Computed values

- triclinic Rb₄Tl₂PbHg₈CdS₁₆ [P1]: HSE06 hybrid DFT theoretical band-gap energy 2.35 eV
- monoclinic Al₂₄Ge₅TcO₄₈ [P2/m]: HSE06 hybrid DFT theoretical band-gap energy 3.04 eV
- tetragonal Au₄Hg₂Cd₃ [I4/mmm]: r2SCAN meta-GGA theoretical band-gap energy 0.00 eV
- rhombohedral Cu₂TeBr [R3m]: rev-vdW-DF2 theoretical band-gap energy 0.00 eV
- K3Rh9In3Sn8 [Pmm2]: r²SCAN+rVV10 theoretical band-gap energy 0.00 eV
- Hg3(BO3)2 [R-3c]: evGW0 theoretical band-gap energy 5.09 eV
- trigonal Be₄Si₃BC₃N [P3m1], start: r²SCAN: GW (G0W0@r²SCAN) theoretical band-gap energy 1.28 eV
- Be3Ge2SiAs6 [Pna21]: HSE06 hybrid DFT theoretical band-gap energy 1.22 eV
- monoclinic BiAlSn₆O₁₆ [Cm]: HSE06 hybrid DFT theoretical band-gap energy 1.82 eV
- Sn(TeO3)2 [Pa-3]: evGW0 theoretical band-gap energy 6.39 eV
- tetragonal La₂Pt₂O₅ [P4₂/m]: HSE06 hybrid DFT theoretical band-gap energy 3.25 eV
- monoclinic Sr₃CuO₂(O₂)₂ [P2₁/c]: r²SCAN+U theoretical band-gap energy 1.81 eV
- orthorhombic MgCd₃S₄ [Pmn2₁], start: r²SCAN: GW (G0W0@r²SCAN) theoretical band-gap energy 3.20 eV
- tetragonal Ca₄SnAs₄ [P4̄2₁c]: r²SCAN+rVV10 theoretical band-gap energy 0.98 eV
- hexagonal WMoS₄ [P6̄m2]: HSE06 hybrid DFT theoretical band-gap energy 1.28 eV [expt.: WMoS4 (alloy, P63/mmc): band gap 1.4 eV (photoluminescence at ambient conditions)]
- cubic KAu [P2₁3]: HSE06 hybrid DFT theoretical band-gap energy 1.75 eV